First-principles data

Calculations on TiThO$_{4}$ (space group I4$_{1}$/amd, no. 141) with HSE06 yield a theoretical band gap of 5.51 eV.

With HSE06, we obtain for BaCaBe4N4 (space group P4/nbm) a theoretical band gap of 2.73 eV.

Calculations on CuOHCl (space group P2$_{1}$/c, no. 14) with r2SCAN+rVV10 yield a theoretical band gap of 0.93 eV. In the lab, CuOHCl (P21/c) shows an optical gap of 2.4 eV (roughly, taking the absorption edge as indirect, at room temperature, by optical absorption, on a powder).

With HSE06, we obtain for SrNaSb (space group Pnma, no. 62) a theoretical band gap of 1.74 eV.

With r2SCAN+rVV10, we obtain for AuRbBr$_{3}$Cl (space group P$\bar{1}$, no. 2) a theoretical band gap of 1.68 eV.

With HSE06, we obtain for Li$_{2}$ClF (space group R$\bar{3}$m, no. 166) a theoretical band gap of 6.31 eV.

With HSEsol, we obtain for ScLuCl$_{3}$ (space group C2/m, no. 12) a theoretical band gap of 1.13 eV.

With r²SCAN, we obtain for Ni$_{2}$Co$_{3}$Lu (space group P6/mmm, no. 191) a theoretical band gap of 0.00 eV.